Sc2BiAlO6 in R3; MACE-MPA-0 (machine-learned potential); volume: 12.3 Å³/atom
dhcp La in P63/mmc, started as P63/mmc; CHGNet 0.3.0 (machine-learned potential); volume: 37.7 Å³/atom [experiment: volume 37.42 Å³/atom (diffraction)]
NiPt2Fe in Cmmm, +1% biaxial strain parallel to (001); EAM (force field); volume: 12.8 Å³/atom
Cd2MgSe3 in P3m1; PET-OMAD-S (machine-learned potential); volume: 27.5 Å³/atom
Cu2ZnSnO4 in P-3m1, -1% biaxial strain in the (0001) plane; PBEsol; volume: 12.8 Å³/atom
SrHfRu4Si4 in C2/m, +1.6% biaxial strain in the (010) plane; PBEsol; volume: 16.4 Å³/atom
CoSi2 in P6/mmm; SevenNet-l3i5 (machine-learned potential); volume: 11.5 Å³/atom [experiment: CoSi2 (Fm-3m): volume 12.87 Å³/atom (diffraction)]
MgCu2-type Zn2Zr; PBE; volume: 16.8 Å³/atom [experiment: volume 16.86 Å³/atom (diffraction)]